DFT results

SbS in P3̄m1 by vdW-DF-cx -> density 5.14 g/cm³, energy above competing phases 55 meV/atom, states at Fermi level 0.07 per eV per atom
rhombohedral Sn₂K₂O₃ by DFT-HSE06 -> theoretical least direct gap 1.78 eV, theoretical band gap with spin-orbit coupling 1.67 eV, density 3.99 g/cm³, energy above competing phases -46 meV/atom [measured: density 3.98 g/cm³ (rhombohedral)]
InK₂Sb(110) surface in Pbcm by DFT-r2SCAN -> surface energy 0.27 J/m²
InLa₃Te₆ in Cmc2₁ by r2SCAN, of the electrons alone, at long wavelengths -> birefringence 0.110, refractive index 2.916
Au2HgGa2 in P63/mmc by DFT-r2SCAN -> volume 20.5 Å³ per atom
Cu₄Ba₃As₄ in C2/m by DFT-r2SCAN -> volume 24.1 Å³ per atom
beta-Mg₂P₂O₇ by HSE06 with spin-orbit coupling where it matters, at 300 K -> density-of-states mass of the holes in HSE06 2.96 mₑ
HfBa₂O₄ in I4/mmm by DFT-r2SCAN -> lattice thermal conductivity in its best direction at 300 K by the Boltzmann equation in r2SCAN 5.01 W/(m K)
Al₂ZnS₄ in P3̄m1 by HSE06+D3 -> theoretical band gap 1.45 eV [measured: Al2ZnS4 (layered hexagonal): band gap 4.36 eV]
Ir₇Gd₃B₂ in R3̄m by DFT-r2SCAN -> density 16.06 g/cm³, energy above competing phases 31 meV/atom, cohesive energy 6.96 eV/atom, states at Fermi level 0.81 per eV per atom
Sn₂Zn₂AsP₃ in C2 by DFT-r2SCAN -> lattice thermal conductivity along a at 300 K by the Boltzmann equation in r2SCAN 26.11 W/(m K), lattice thermal conductivity along b at 300 K by the Boltzmann equation in r2SCAN 24.42 W/(m K), lattice thermal conductivity along c at 300 K by the Boltzmann equation in r2SCAN 25.64 W/(m K), free path beyond which half of the heat is carried at 300 K by the Boltzmann equation in r2SCAN 508.7 nm, mean lattice thermal conductivity with one isotope of each element at 300 K by the Boltzmann equation in r2SCAN 27.15 W/(m K), share of the heat-carrying phonons' scattering that is by four-phonon collisions at 300 K by the Boltzmann equation in r2SCAN 9.8 % [measured: ZnSnP1.5As0.5 (alloy, I-42d): thermal conductivity 2.2 W/(m K) (300 K, flash thermal diffusivity)]
CsCl-type TlCa in Pm3̄m by Eliashberg theory (on r2SCAN's linear response, with PBEsol's spin-orbit correction) -> Sommerfeld coefficient γ in r2SCAN, with any correction for spin-orbit coupling 3.25 mJ/(mol K²), superconducting temperature by anisotropic Eliashberg theory in r2SCAN, with any correction for spin-orbit coupling 0.7 K, electron-phonon coupling λ 0.53, superconducting temperature by isotropic Eliashberg theory 0.7 K, London penetration depth without defects in r2SCAN, with any correction for spin-orbit coupling 41 nm, coherence length without defects in r2SCAN, with any correction for spin-orbit coupling 1261 nm
CdGa4As4S in R3m by Boltzmann equation in r2SCAN+rVV10 -> share of the lattice thermal conductivity that is tunnelling between modes at 300 K by the Boltzmann equation in r2SCAN 1.00 %, ratio of the best direction's lattice thermal conductivity to the worst's at 300 K by the Boltzmann equation in r2SCAN 2.04, lattice thermal conductivity in its worst direction at 300 K by the Boltzmann equation in r2SCAN 9.05 W/(m K), mean width of the phonons, as a share of their frequency, at 300 K by the Boltzmann equation in r2SCAN 0.70 %, mean lattice thermal conductivity in r2SCAN with dispersion forces at 300 K 15.3 W/(m K)
BeAs₂(110) surface in I4₁22 by DFT-r2SCAN -> surface energy 0.29 J/m²
Ga2AlP3 in I-4m2 by DFT-r2SCAN -> net moment 0.00 μB per atom
Al₃AuHf₂(112̄0) surface in R3̄m by DFT-r2SCAN -> work function 4.37 eV
Al₄Ta₂C₅ in R3̄m, start: PBEsol by G₀W₀@PBEsol -> lifetime of electrons at 2 eV by G0W0 from PBEsol 7.1 fs, inelastic mean free path of electrons at 2 eV by G0W0 from PBEsol 3.2 nm, lifetime of holes at 2 eV by G0W0 from PBEsol 8.1 fs, inelastic mean free path of holes at 2 eV by G0W0 from PBEsol 2.9 nm, inelastic mean free path of electrons at 5 eV by G0W0 from PBEsol 1.6 nm
CaZrN2 in R-3m by DFT-HSE06 -> theoretical band gap 1.40 eV
NiMg₃Si₃ in C2/m by DFT-r2SCAN -> London penetration depth without defects in r2SCAN, with any correction for spin-orbit coupling 53 nm, coherence length without defects in r2SCAN, with any correction for spin-orbit coupling 1557 nm, product of λ and the phonons' mean square energy 261 meV², logarithmic mean energy of the phonons that couple in r2SCAN, with any correction for spin-orbit coupling 17.8 meV
Cr2SnSeO8 in Cmmm by r2SCAN+U -> shear modulus 115 GPa, Young's modulus 292 GPa
Ti₃Si in P4₂/n by DFT-r2SCAN -> width of the hyperbolic range of photon energy 0.00 eV, chroma C* 3, lightness L* 77, redness a* -1, yellowness b* 3, least plasma energy over polarisations 0.78 eV
GeSi₇O₁₆ in P3₁21 by DFT-r2SCAN -> free path beyond which half of the heat is carried at 300 K by the Boltzmann equation in r2SCAN 27.5 nm, share of the heat-carrying phonons' scattering that is by four-phonon collisions at 300 K by the Boltzmann equation in r2SCAN 32.0 %
BeK₂F₄ in Pnma by BSE on r2SCAN -> linear dichroism of the Be K edge 4.10 Mb, depth of the Be K edge's first peak under the conduction band by the Bethe-Salpeter equation 0.9 eV
beta-GaNaO₂ by DFT-r2SCAN -> density 3.95 g/cm³, energy above competing phases -118 meV/atom, cohesive energy 4.46 eV/atom [measured: density 3.91 g/cm³ (β-NaFeO2 type)]